1. monoclinic MgTi4O9 [C2/m]: DFT-r2SCAN average volume per atom 10.0 Å³/atom
2. monoclinic Cu2ZnSnTe3Se [Cm]: Boltzmann equation in r²SCAN (remark: without scattering by electrons) lattice thermal conductivity anisotropy κ_max/κ_min at room temperature (r2SCAN) 1.17, minimum over directions of the r2SCAN lattice thermal conductivity (LTC) at room temperature 6.76 W/(m K), average κL at room temperature (BTE, r2SCAN) 7.48 W/(m K)
3. TaNiGe [Pnma], (112) surface, no spin: DFT-r2SCAN surface energy per unit area 2.03 J/m²
4. ZnAlAsS [R3m]: HSE06, on the structure from r²SCAN+rVV10, of the electrons alone, at long wavelengths Δn (HSE06) 0.025, n (HSE06) 2.558
5. defect chalcopyrite mercury gallium telluride: DFT-r2SCAN ΔEf -0.37 eV atom⁻¹
6. Hf5ZnSb3 [P63/mcm], (10-10) surface: DFT-r2SCAN surface energy per unit area 1.20 J/m²
7. TiGeO4 [P-421m]: DFT-HSE06 ΔEf -2.40 eV atom⁻¹
8. rhombohedral Ca4IrO6 [R-3c]: DFT-r2SCAN (remark: the magnetic order is undecided) largest site-resolved magnetic moment 0.46 μ_B, μ0M 0.08 T, absolute value of the spin polarization at EF 100 %, magnetic energy difference ΔE = E_other − EFM (lowest-energy other order) 3 meV per magnetic atom; vs observed: ordered moment 0.42 μB (for Ir, 4 K, neutron powder diffraction)
9. orthorhombic MnVO4 [Cmcm], temperature: 300: Boltzmann equation in r²SCAN+U (remark: without scattering by spins) average lattice thermal conductivity at room temperature (r2SCAN+U) 6.43 W/(m K), r2SCAN+U BTE phonon thermal conductivity κph in the direction of poorest heat conduction at room temperature 5.16 W/(m K), κ_lat anisotropy ratio (max/min) at room temperature from BTE calculations using r2SCAN with a Hubbard U correction 1.37
10. trigonal magnesium thiogallate (MgGa2S4) [P-3m1], (0001) face: r²SCAN+rVV10 valence band maximum below the vacuum level 5.78 eV
11. triclinic Ca16Zr9Ta7O41N7 [P1]: DFT-r2SCAN total magnetic moment per atom 0.00 μ_B/atom
12. double perovskite Ba2ScTaO6 [Fm-3m]: Boltzmann equation in r²SCAN coherence fraction κC/(κP + κC) at room temperature from r2SCAN BTE calculations 4.90 %, max/min LTC anisotropy at room temperature (DFT-r2SCAN + BTE) 1.00, minimum over directions of the r2SCAN lattice thermal conductivity (LTC) at room temperature 7.50 W/(m K), mean relative phonon linewidth at room temperature (BTE, r2SCAN) 1.79 %, average κL at room temperature (BTE, r2SCAN) 7.53 W/(m K)
13. YTa7O19 [P-6c2]: DFT-r2SCAN phonon MFP at 50% of cumulative κL at room temperature from the Boltzmann transport equation with r2SCAN 14.0 nm, average LTC at room temperature excluding isotope scattering, from r2SCAN Boltzmann transport calculations 2.32 W/(m K), four-phonon scattering fraction for heat-carrying modes at room temperature from the Boltzmann transport equation with r2SCAN 15.1 %
14. trigonal LuSnSbO6 [P312]: DFT-HSE06 calculated energy band gap 4.74 eV
15. lanthanum stannate pyrochlore: a fit to the RPA's screening (on r²SCAN's bands) screening parameter μ 1.42 Å⁻¹
16. Th3PN3 [R3m], temperature: 600, bands: hse06, carriers: holes, doping: 19: r²SCAN's bands fitted to HSE06's (with spin-orbit coupling) HSE06 band gap of the underlying bands, including spin–orbit coupling 1.91 eV
17. tetragonal Ca2UF8 [I4/mmm]: r²SCAN+U (remark: the magnetic order is undecided) total magnetic moment per atom 0.18 μ_B/atom
18. V2SnC MAX phase(0001) slab: DFT-PBEsol surface energy per unit area 1.62 J/m²
19. RbGeIO6 [P312]: DFT-r2SCAN r2SCAN-BTE phonon thermal conductivity at room temperature, maximised over all directions 8.51 W/(m K)
20. monoclinic Fe8Al2Si(10-1) slab [C2/m]: DFT-r2SCAN vacuum work function 4.20 eV
21. tetragonal NiZnAl4 [P4/mcc], spin-orbit: if heavy: r²SCAN with the coupling to phonons electronic heat capacity coefficient calculated with r2SCAN, after any correction for spin-orbit interaction 7.24 mJ/(mol K²)
22. monoclinic Cu2CdSiTe2S2 [C2]: DFT-HSE06 electronic dielectric constant 7.45, lowest zone-center optical phonon frequency 54 cm^-1, max. Gamma-point phonon frequency (incl. LO/TO splitting) 506 cm^-1
23. monoclinic LaCuTeS [P2_1/c]: DFT-r2SCAN ΔEf -1.50 eV atom⁻¹
24. Zn2(AsO4)(OH) [Pnnm]: r²SCANh calculated energy band gap 3.85 eV